Calculated properties

Formula, Symmetry, Case, Functional, Remark, Result, observed
cubic ScAgLiAl, "F-43m, no. 216", -, HSE06, without LO-TO splitting, maximum zone-center phonon frequency (no LO-TO splitting) 377 cm-1, -
D019 Ti3Sn, P63/mmc, +2% biaxial strain in the (0001) plane, r²SCAN, -, a 6.009 Å; c-axis length 4.693 Å; density 5.936 g/cm³; mean distance to the closest neighbouring atom 2.909 Å; shortest bond length from Ti to its first coordination sphere 2.900 Å; distance from titanium to the furthest atom in its first coordination sphere 3.057 Å, "unstrained Ti3Sn (P63/mmc): density 6 g/cm³; unstrained Ti3Sn (hexagonal D0_19, P63/mmc): a = 5.916, c = 4.764 Å (literature value)"
monoclinic YInCl6, "C2/m, no. 12", -, rev-vdW-DF2, -, volume per atom 28.1 Å³/atom, -
tetragonal Ba3SrNi2Sb2O12, "P-4m2, no. 115", -, r²SCAN, "doubtful: a missing or small moment may come from starting with too little spin, or none", E_form -2.14 eV/atom, -
C4H10N2O4, P212121, at 2 GPa, DD-r²SCANH, -, computed energy band gap 8.96 eV, "C4H10N2O4 (P212121) at ambient pressure: optical gap 5.1 eV (single crystal, UV-vis absorbance and diffuse reflectance edge)"
tetragonal Ag4Al3, "I4mm, no. 107", -, PBEsol, doubtful, "near-Fermi-level density of states (DOS, window half-width ≈ 0.2 eV) 0.373 states/eV per atom", -
rhombohedral Cd3Zn2STe4, "R3m, no. 160", -, HISS, -, electron band mass 0.17 m₀, -
orthorhombic NaAgIn2Se4, "Aem2, no. 39", -, MS0, doubtful: it includes the strain energy of another functional's geometry, E_form -0.60 eV/atom, -
hexagonal strontium nickelate, -, at 9 gigapascals, PBEsol, -, energy at which optical absorption first reaches 10 per micrometre 1.696 eV; refractive index at 193 nm 1.579, -
SrB2PtO6, R-3, -, PBEsol, without LO-TO splitting, maximum zone-center phonon frequency (no LO-TO splitting) 1259 cm-1, -
monoclinic InGaAl8As4P6, "Pm, no. 6", "ε_biax = +1.5% in the (001) plane, all other strains zero", r²SCAN50, -, computed minimum direct band gap 4.307 eV, -
TiRu6Ge6, P6/mmm, -, PBEsol+DMFT, -, largest lasting magnetic moment of any d shell in the paramagnetic regime 0.716 μ_B; largest instantaneous d-shell magnetic moment 1.704 μ_B, -
orthorhombic Ag7Al, "Fmmm, no. 69", -, GFN1-xTB (tight binding), without LO-TO splitting, maximum zone-center phonon frequency (no LO-TO splitting) 170 cm-1, -
tetragonal Nb7Sn, "I4/mmm, no. 139", "ε_biax = +2.4% in the (110) plane, all other strains zero", HSE06, -, "near-Fermi-level density of states (DOS, window half-width ≈ 0.2 eV) 0.999 states/eV per atom", -
orthorhombic ZrRuSi, "Pnma, no. 62", -, r²SCAN, -, "near-Fermi-level density of states (DOS, window half-width ≈ 0.4 eV) 0.434 states/eV per atom; total-energy difference E − E_P-62m 10.55 meV per atom", -
orthorhombic ScRhSi, "Pnma, no. 62", -, r²SCAN, -, E_form -1.19 eV/atom, -
hexagonal WCu5, "P-62m, no. 189", -, optB88-vdW, -, "near-Fermi-level density of states (DOS, window half-width ≈ 0.2 eV) 0.417 states/eV per atom", -
VSe, P63/mmc, -2.4% biaxial strain in the (10-10) plane, PBEsol, not the ground state, volume per atom 16.3 Å³/atom, unstrained VSe (P63/mmc): volume 16.59 Å³/atom (diffraction)
monoclinic Bi4SeSTe4, "C2/m, no. 12", "ordered, space group C2/m, 67% unlike pairs", rev-vdW-DF2, -, E_form -0.27 eV/atom, -
rhombohedral RbYbSe2, "R-3m, no. 166", +1% isotropic strain within the (0001) plane, MACE-MPA-0 (machine-learned potential), doubtful: it relaxed to a cell whose proportions differ from the given one's by over 8%, volume per atom 33.5 Å³/atom, -
orthorhombic Sr4AuZn3, "Pmm2, no. 25", -2% isotropic strain within the (001) plane, HSE06, -, computed energy band gap 0.00 eV, -
Ti2WAl2, C2/m, +2.4% biaxial strain in the (001) plane, rMS-RPBEl, -, "near-Fermi-level density of states (DOS, window half-width ≈ 0.2 eV) 0.773 states/eV per atom", -
orthorhombic Cu2CdSiS4, "Ama2, no. 40", -, LDA, doubtful: it includes the strain energy of another functional's geometry, E_form -0.46 eV/atom, -
LiAgGa2Sn2Se8, Imm2, on the lattice of LiAgAl2Sn2Se8, PBEsol, -, computed minimum direct band gap 0.378 eV, -